Computed values

formula; space group; system; method; volume [Å³ per atom]; experimental value
CuSbTe; C2/m; -; r2SCAN+rVV10; 27.9; -
BiSb2Te4; R-3m; -; r2SCAN+rVV10; 32.8; -
Li2SiS3; Cmc21; -; r2SCAN+rVV10; 19.3; -
Zn5Te4Se; I-4; -; r2SCAN+rVV10; 26.9; -
Ag3SbTe4; I-42m; -; r2SCAN+rVV10; 32.5; -
Mg2Ag6Ga3; P-1; -; r²SCAN; 17.6; -
Co24OS32; Cm; no spin; r²SCAN; 14.0; -
PtZn2Ga; P63/mmc; -; r²SCAN; 15.6; -
Hf2VAl3; R-3m; -; PBEsol; 16.9; -
SrZnO2; P3121; -; HSE06; 15.2; SrZnO2 (Pnma): volume 13.90 Å³/atom (diffraction)
Bi2GeO5; C2/m; -; r²SCAN; 14.1; Bi2GeO5 (Cmc21): volume 14.46 Å³/atom (diffraction)
Zn16Hf7RuO32; C2/m; -; r2SCANh; 12.5; -
Mg2Cr3SbS8; R-3m; -; r²SCAN; 20.1; -
Ni2V4O9; P-3c1; -; HSE06; 9.9; -
Cu2CdSiS4; I-42m; -; HSE06; 19.4; Cu2CdSiS4 (Pmn21): volume 19.24 Å³/atom (diffraction)
SiTeS; P2_1/c; -; r2SCAN+rVV10; 28.3; -
gadolinium hydride oxide (GdHO); F-43m; -; r²SCAN; 12.9; -
antifluorite dipotassium monoxide; -; -; r²SCAN; 21.5; volume 22.22 Å³/atom (diffraction)
Ti4Fe2As3; Amm2; nonmagnetic calculation; r²SCAN; 14.2; -
GdZnGaGe2; P3m1; -; r²SCAN; 20.8; -
SrAl2SiO3N2; P2_12_12_1; -; HSE06; 12.5; -
Sr16Mn7SnMo8O48; P-1; -; r2SCAN+U; 12.9; -
Li2PtSb; F-43m; -; r²SCAN; 15.7; -
Bi3O3S; R-3; -; r²SCAN; 20.2; -